W₅Mo (space group C2/m), +2.4% biaxial strain in the (100) plane | PBEsol | mean atomic volume 16 Å³ per atom
Li₂HfF₆ (lithium hexafluorohafnate) (space group P3̄1m) | r2SCAN+SOC | mean atomic volume 11 Å³ per atom [lab value: volume 11.06 Å³/atom (293 K, diffraction)]
Mn₃Ge (space group P6₃/mmc), +1.6% uniaxial strain along [1-100] | SevenNet-0 (machine-learned potential) | mean atomic volume 12 Å³ per atom
C₃₀H₃₆Br₂N₂S₄ (space group P1̄) | rVV10 | mean atomic volume 10 Å³ per atom